Computed values

## C6N9Nb13Ta2 (#1), middle pair
DFT (r2SCAN) results
mean density of states in a window of roughly ±0.4 eV centred on E_F: 0.430 states/eV per atom
E(pair) − E(isolated defects): 0.015 eV

## NbS2Se2W (#156), neutral W vacancy, 24-atom cell, from the pure elements
PBE+D3(BJ) results
energy of formation: 5.22 eV

## C3TaZr2 (#71)
PET-OMAD-S (machine-learned potential) results
mixing enthalpy with respect to Fm-3m TaC and Fm-3m ZrC: -65.04 meV per atom

## MoTe2 (P21/m), sheet, 2 layers
PBE+D3(BJ) results
cleavage energy E_cl: 0.61 J/m^2

## B20 rhodium silicide(001) surface, 9.4 Å film
DFT (r2SCAN) results
remark: doubtful: it includes the strain energy of another functional's geometry
surface energy σ: 1.51 J/m^2

## Al4GaInN6 (#8)
DFT-PBEsol results
formation energy per atom: -1.04 eV/atom

## zincblende gallium antimonide(110) surface, 4.3 Å film
SCAN results
electron affinity: 3.94 eV
observed: electron affinity = 4.06 eV (single crystal, (110) face, photoelectric threshold minus gap)

## CoNi2Si6 (Immm), (100) surface, 5.7 Å film
DFT (r2SCAN) results
work function: 4.99 eV

## CdSnTe2 (#166), neutral Cd vacancy, 28-atom cell, from the pure elements
DFT-PBEsol results
energy of formation: 0.70 eV

## C2TiW(11-20) surface (#187), 5.4 Å film
DFT-PBEsol results
surface energy σ: 2.42 J/m^2

## C2Ge3Si3Sn2(11-20) surface (#160), 5.6 Å film
DFT (r2SCAN) results
work function: 4.87 eV

## MoReS4 (#12), free-standing 2D crystal, 5 layers
PBE+D3(BJ) results
mean density of states in a window of roughly ±0.2 eV centred on E_F: 0.453 states/eV per atom

## CGeSiSn(11-20) surface (#156), 3.8 Å film
DFT-PBE results
avg. NN distance r_NN: 2.008 Å
slab thickness between the outermost nuclei: 2.949 Å
minimum interatomic distance: 1.780 Å

## sphalerite-type cadmium selenide
DFT-PBEsol results
K_0: 52 GPa
observed: CdSe (P63mc): bulk modulus = 53 GPa

## CaMg2Sb2(0001) surface (#164), 22.7 Å film
HSE06@PBE results
ionization potential (IP): 4.24 eV

## kesterite CZTSe
rev-vdW-DF2 results
average volume per atom: 24.1 A^3/atom
observed: Cu2ZnSnSe4 (I-42m): volume = 22.93 Å³/atom (diffraction)